First-principles data

| Formula | Symmetry | System | Theory | Remark | Result | experimental value |
|---|---|---|---|---|---|---|
| strontium lead zirconium oxide (SrPbZr$_{2}$O$_{6}$) | Pmm2, orthorhombic | at 2.5 GPa | DFT (PBEsol) | doubtful | electron effective mass 1.27 electron masses | - |
| gallium indium oxide (Ga$_{3}$InO$_{6}$) | Cm, monoclinic | at 2.5 GPa | DFT (PBE) | - | theoretical smallest direct gap 1.858 eV | In0.5Ga1.5O3 (alloy, monoclinic beta-Ga2O3 type (dominant), C2/m): band gap = 4.55 eV (film) |
| SiGe$_{3}$ | P3m1, trigonal | - | PBEsol0 | - | theoretical smallest direct gap 1.636 eV | - |
| PbCdSeTe | P3m1 | - | PET-OMAD-S (machine-learned potential) | - | lowest optical phonon at the zone centre (negative if imaginary) 11.44 cm⁻¹ | - |
| FeNiCdZn | Pmm2 | +2.4% biaxial strain in the (001) plane | DFT (PBE) | - | magnetic moment 0.77 μB per atom | - |
| SnGeBi$_{4}$Te$_{8}$ | - | two-dimensional crystal, +2.4% biaxial strain in its plane | DFT (r2SCAN) | - | energy relative to the unstrained cell 8.164 meV/atom; mean in-plane stress, positive in tension 2.274 N/m | - |
| GeSi5 | Pm | +3.6% shear strain between [010] and [001] | DFT (r2SCAN) | - | theoretical band gap 0.44 eV | - |
| Sc2TaNbN4 | P3m1 | -1.2% biaxial strain in the (11-20) plane | DFT (PBE) | - | lattice constant a 3.065 Å; lattice constant c 20.99 Å; density 8.086 g/cm³; mean distance to the nearest neighbour 2.183 Å; shortest distance from Sc to its first shell of neighbours 2.168 Å; longest distance from Sc to its first shell of neighbours 2.251 Å | - |
| HfSSe | C2/m, monoclinic | - | PET-MAD-S 1.6+D3(BJ) (machine-learned potential) | - | formation energy -1.72 eV per atom | - |
| Pt-Ag-Cu-Al compound PtAgCuAl | Pmmm, orthorhombic | +3.6% uniaxial strain along [001] | DFT (PBE) | - | lattice constant a 3.544 Å; lattice constant b 3.910 Å; lattice constant c 4.329 Å; density 10.89 g/cm³; mean distance to the nearest neighbour 2.638 Å; shortest distance from Cu to its first shell of neighbours 2.638 Å | - |
| gold(I) bromide | - | two-dimensional crystal | DFT (PBEsol) | without LO-TO splitting | highest zone-center phonon 244 cm⁻¹ | - |
| Cu-Zr-Pd compound Cu$_{2}$ZrPd | P4/mmm, tetragonal | - | DFT (LDA) | doubtful: it includes the strain energy of another functional's geometry | formation energy -0.10 eV per atom | - |